DFT results

Crystal	Symmetry	System	Functional	Remark	Result	lab value
Ag3Ga intermetallic	Pm-3m	ε_biax = +1.6% in the (111) plane	DFT-HSE06	-	computed E_g 0.00 eV	-
rock-salt ZnO	-	uniaxial ε_[001] = +1%, ε_⊥ = 0	DFT-r2SCAN	-	strain-induced change in total energy 0.763 meV per atom; uniaxial tensile stress (negative in compression) 2.466 GPa	-
TiAgCu intermetallic	I4mm	at the lattice parameters of ZrAgCu	DFT-r2SCAN	-	average nearest-neighbor distance 2.779 Å; mean bond length between the Ti site and its 10 nearest neighbours 2.853 Å	-
CdPbF6	R-3	-	r2SCAN+SOC	-	formation enthalpy -2.21 eV/atom	-
CdBr2	Fm-3m	-	DFT-r2SCAN	-	average volume per atom 27.9 Å³/atom	-
ZrTiSi (zirconium titanium silicide)	P-62m	-	WC	-	density of states within about 0.2 eV of the Fermi energy 0.675 states/eV per atom	-
MnIrCoPb intermetallic	F-43m	at a pressure of 12 GPa	DFT-HSE06	without LO-TO splitting	top zone-centre optical mode 228 cm-1	-
NaHS	P2_1/m	-	rSCAN	-	computed minimum direct energy gap 3.849 eV	-
AlB2-type NbB2	P6/mmm	ε_biax = -0.8% in the (10-10) plane	DFT-HSE06	-	lowest optical phonon frequency at Γ (imaginary shown as negative) 430.2 cm-1	-
Sc3SnO (scandium tin oxide)	Pm-3m	-	DFT-r2SCAN	-	density of states within about 0.2 eV of the Fermi energy 0.954 states/eV per atom; direction-averaged Drude plasma frequency 4.234 eV; direction-averaged resistivity scaling figure of merit (ρ_0λ) 9.677 10⁻¹⁶ Ω m²	-
Ca2SF2	P-3m1	-	DFT-HSE06	-	lowest optical phonon frequency at Γ (imaginary shown as negative) 154.6 cm-1	-
YCu2GeP	I4mm	-	AM05	-	formation enthalpy -0.61 eV/atom	-
AuCuSb	F-43m	-	DFT-HSE06	-	computed E_g 0.00 eV	-
Ba3SSe2	Immm	-	DFT-PBEsol	-	long-wavelength index of refraction (isotropic average) 2.311	-
BaAlAu2Zn intermetallic	I-4m2	-	DFT-HSE06	without LO-TO splitting	top zone-centre optical mode 222 cm-1	-
InAs (indium arsenide)	Pa-3	-	GFN1-xTB (tight binding)	without LO-TO splitting	top zone-centre optical mode 236 cm-1	InAs (F-43m): highest zone-centre phonon 216.3 cm⁻¹ (Raman line scan)